Simulation summary

AlCu2Mn Heusler alloy was studied in DFT (PBEsol), where its density of states within about 0.2 eV of the Fermi energy equals 0.344 states/eV per atom, its mean Fermi velocity ⟨vF⟩ equals 7.324 10⁵ m/s, its spin polarisation in the vicinity of the Fermi level equals -1.74 % and its maximum atom-resolved spin moment equals 3.357 Bohr magnetons. Measurements on it find an ordered moment of 3.7 μB (for Mn, 77 K, neutron diffraction).
Within DFT-LDA, LiTiFePt in F-43m is found to have a density of states within about 0.2 eV of the Fermi energy of 0.994 states/eV per atom, a mean Fermi velocity ⟨vF⟩ of 2.940 10⁵ m/s and a maximum atom-resolved spin moment of 0.073 Bohr magnetons.